First-principles data

Formula & Symmetry & Case & experiment & Theory & net spin moment [μB per atom] \\
\hline
tetragonal FeNi6Ge & #123 & under uniaxial strain of -0.8% in the [001] direction & - & DFT (PBEsol) & 0.66 \\
WCr2PtP & P4/mmm & - & - & DFT (PBEsol) & 0.00 \\
tetragonal CrPt3 & #139 & using the CrAu3 cell parameters & CrPt3 (Pm-3m): net moment 0.63 μB/atom (from the magnetisation, on an annealed alloy) & mBEEF & 0.80 \\
Fe14AlPb & Cmmm & - & - & r2SCAN meta-GGA & 2.32 \\